With r2SCAN+D3(BJ), we obtain for the hafnium zirconium tin sulfide HfZrSn2S8 (space group Pm) a calculated smallest direct gap of 1.585 eV.

With PBEsol, we obtain for Li3As (trilithium arsenide) (space group P6/mmm) a calculated smallest direct gap of 1.099 eV.

With HSE06+D3(BJ), we obtain for the ordered Mg0.5Zn0.5O (11-20) surface (space group P3m1) (8.2 Å film) a calculated smallest direct gap of 3.702 eV. Measurements on Mg0.5Zn0.5O (alloy, P63mc) find a band gap of 4.5 eV (film).

With PBE+D3, we obtain for MgGeN2 (space group P3m1) (remark: doubtful: the gap is so narrow that the bands may be crossed or inverted) a calculated smallest direct gap of 0.088 eV. Experiment gives MgGeN2 (Pna21) a band gap of 4.28 eV (film, optical transmittance).

With HSE06@PBE, we obtain for 2H-gallium monoarsenide a calculated smallest direct gap of 1.155 eV. Measurements on GaAs (cubic, F-43m) find a band gap of 1.42 eV (direct).

With revPBE+D3(BJ), we obtain for the ordered Mg0.5Cd0.5Se (11-20) surface (space group R3m) (4.3 Å film) a calculated smallest direct gap of 2.735 eV.

Calculations on the gallium aluminum antimonide GaAl2Sb3 (space group P3m1) with PBE0@PBE yield a calculated smallest direct gap of 1.617 eV.

With HSE06, we obtain for the (001) surface of diamond cubic Si (space group Fd-3m) (4.1 Å film, hydrogen-capped) a calculated smallest direct gap of 3.417 eV. Experimentally, bulk Si (Fd-3m) has a smallest direct gap of 3.48 eV.

With HSE06@PBE, we obtain for rock-salt barium monoselenide a calculated smallest direct gap of 3.069 eV. Experiment gives it a smallest direct gap of 3.66 eV (NaCl structure, 2 K, at X).

With HSE06+D3(BJ), we obtain for cubic Ag2O (space group Pn-3m) a calculated smallest direct gap of 1.202 eV. When it is measured, the band gap is 1.2 eV.

With HSE06@PBE, we obtain for the (1 0 0) facet of YTaO4 (yttrium orthotantalate) (space group P2_1) (10.2 Å film) a calculated smallest direct gap of 4.815 eV. As measured, bulk YTaO4 (C2/c) has an optical gap of 5.0 eV (single crystal, absorption edge from Tauc plots of polarized transmittance).

Calculations on WSSe (space group R3m) with LDA yield a calculated smallest direct gap of 1.806 eV. Experiment gives WSSe (alloy, P63/mmc) an optical gap of 1.77 eV (1 layer, micro-photoluminescence peak).

Calculations on the tetragonal zirconium(IV) oxide (1 0 0) surface (5.4 Å film) with HSE06 yield a calculated smallest direct gap of 4.117 eV. As measured, ZrO2 (tetragonal, P42/nmc) has a smallest direct gap of 5.87 eV (film, nanostructure, 5 nm layers in Al2O3 nanolaminate, Al2O3 absorption subtracted, optical transmission and reflection).

With rSCAN, we obtain for the Al3As2Sb (1 0 0) surface (space group I-4m2) (4.2 Å film) a calculated smallest direct gap of 1.798 eV.

With LDA, we obtain for the (100) surface of K2PtH4 (space group I4/mmm) (14.2 Å film) a calculated smallest direct gap of 2.385 eV.

With revPBE, we obtain for the PbCdSeTe (11-20) surface (space group R3m) (8.7 Å film) a calculated smallest direct gap of 1.914 eV.

Calculations on the InAlCTe (11-20) surface (space group R3m) (3.9 Å film) with HSE06@PBE yield a calculated smallest direct gap of 2.299 eV.

Calculations on alpha-titanium nitride bromide with HSE06 yield a calculated smallest direct gap of 1.604 eV.

With HSE06@PBE, we obtain for ordered SnS0.5Se1.5 (space group Pc) a calculated smallest direct gap of 1.505 eV.

Calculations on a (110) film of AlSb (about 9 Å thick) with HSE06@PBE yield a calculated smallest direct gap of 1.801 eV.

Calculations on the (100) surface of YAgTe2 (space group P-421m) (13.8 Å film) with HSE06@PBE yield a calculated smallest direct gap of 1.611 eV.

Calculations on the (110) surface of ScInN2 (space group P4/mmm) (6.8 Å film) with rSCAN yield a calculated smallest direct gap of 0.832 eV.

Calculations on an ultrathin sheet of BN (boron nitride) (space group Fmm2) (5 layers) with LDA yield a calculated smallest direct gap of 4.256 eV. In the lab, BN (hexagonal (layered), P63/mmc) shows a smallest direct gap of 6.42 eV (film, 300 K, photocurrent excitation spectroscopy).

With PBE, we obtain for the (11-20) facet of CaCN2 (calcium carbodiimide) (space group R-3m) (3.7 Å film) a calculated smallest direct gap of 3.458 eV.

Calculations on the (0 1 0) facet of calcium magnesium fluoride CaMgF4 (space group Cmmm) (10.7 Å film) with PBE yield a calculated smallest direct gap of 5.707 eV.

With HSE06@PBE, we obtain for a sheet of Bi2Sb2Se3Te3 (space group Cm) (2 layers) a calculated smallest direct gap of 0.635 eV.

With PBE0@PBE, we obtain for the GeSi5 (0 1 0) surface (space group Imm2) (17.4 Å film, hydrogen-capped) a calculated smallest direct gap of 2.049 eV.

Calculations on the Cs2Au2Br3Cl3 (1 1 0) surface (space group Fmm2) (12.0 Å film) with HSE06@PBE (remark: doubtful: the k-mesh, or the interpolation on it, may be too coarse) yield a calculated smallest direct gap of 2.054 eV.

Calculations on AlB2N3 (space group I-4m2) with PBEsol+D3 yield a calculated smallest direct gap of 3.466 eV.

With r2SCAN+D3(BJ), we obtain for a sheet of In2TeSe (space group P3m1) (3 layers) a calculated smallest direct gap of 1.026 eV.

Calculations on the (100) surface of PbGeSSe (space group Pmn21) (4.1 Å film) with HSE06 yield a calculated smallest direct gap of 1.932 eV.

With HSE06@PBE, we obtain for the ordered Sr0.5Ca0.5Br2 (11-20) surface (space group R-3m) (10.4 Å film) a calculated smallest direct gap of 4.811 eV.